Simulation summary

NiCuZnAl (space group P4mm), (110) surface, 4.1 Å film | DFT-HSE06 | computed band gap 0.0 eV
Ta2RuNiSi2 (space group R3m), (11-20) surface, 8.1 Å film | HISS | computed band gap 0.2 eV
ScIn2N3(010) slab (space group Immm), 9.3 Å film | r²SCAN+rVV10+SOC | computed band gap 1.0 eV
Sn3O4(100) slab (space group Pbam), 7.3 Å film | vdW-DF-C09 | computed band gap 1.2 eV [expt.: bulk Sn3O4 (phase not stated): optical gap 2.73 eV (microwave-hydrothermal flower-like microspheres)]
ScAlGe(100) slab (space group P4/nmm), 3.9 Å film | HISS | computed band gap 0.0 eV
RaMg2S3(010) slab (space group Immm), 5.2 Å film | DFT-HSE06 | computed band gap 3.8 eV
Mg2Ga (space group R32), (10-10) surface, 9.2 Å film | HSE12 | computed band gap 0.0 eV
Zr3PtCu2Al3(10-10) slab (space group P-62m), 22.7 Å film | DFT-r2SCAN | computed band gap 0.0 eV
lonsdaleite Si(10-11) slab, 10.3 Å film, hydrogen-capped | DFT (LDA) | computed band gap 0.7 eV [expt.: bulk Si (4-layer polytype, P63/mmc): band gap 1.2 eV (optical transmission)]
LuAgSn (space group P63mc) | DFT-HSE06 | computed band gap 0.0 eV
Cu4Al3 (space group R3) | DFT-HSE06 | computed band gap 0.0 eV [expt.: Cu4Al3 (monoclinic): band gap 0 eV (metallic, no gap)]
MgZnO2 (space group Pna21) | DFT-HSE06 | computed band gap 3.9 eV [expt.: Mg0.5Zn0.5O (alloy): band gap 4.5 eV (film, metastable solid solution)]
VOBr2 (space group Immm), freestanding sheet, 2 layers | HSE06+D3(BJ) | computed band gap 1.1 eV
Zr2MoSi2 (space group P4/mbm) | DFT-HSE06 | computed band gap 0.0 eV
BeCdSSe (space group P3m1) | r²SCAN+rVV10 | computed band gap 1.6 eV
In2Te3(0001) slab (space group R-3c), 10.0 Å film | DFT-HSE06 | computed band gap 0.7 eV [expt.: bulk In2Te3 (α, F-43m): band gap 1.1 eV (298 K)]